{"formula": "RbNb₂O₅", "sg": "Cmmm", "xc": "PBEsol", "volume per atom [Å^3/atom]": 12.6}
{"formula": "AlB2-type HfB2", "sg": "P6/mmm", "xc": "PBEsol", "volume per atom [Å^3/atom]": 9.8, "experiment": "volume = 9.90 Å³/atom (diffraction)"}
{"formula": "ZrNbO₄", "sg": "P4/mmm", "case": "+2.4% uniaxial strain along [001], other dimensions held", "xc": "LDA", "density of states N(E) averaged over approximately E_F ± 0.2 eV [states/eV per atom]": 0.773, "strain energy per atom [meV/atom]": 9.745, "uniaxial stress (+ tensile, − compressive) [GPa]": 12.18}
{"formula": "inverse spinel dicadmium stannate", "sg": "Imma", "xc": "r2SCAN", "electron effective mass m* [m₀]": 0.20, "experiment": "Cd2SnO4 (phase not stated): electron mass = 0.34 m_e (film, 298 K, degenerate n-type, sputtered, method of four coefficients)"}